Computed values

Mg2SnS4 (Pnma) (-1.2% uniaxial strain along [010]) was studied in PBE, where its largest Sn–ligand distance in the first coordination shell equals 2.432 Å and its mean transverse strain ε_trans equals 0.305 %.
As measured, LiHS (Ama2) has a volume of 15.90 Å³/atom (diffraction). Within SevenNet-0 (machine-learned potential), LiHS (Pcca) is found to have a V/N of 16.2 Å^3/atom.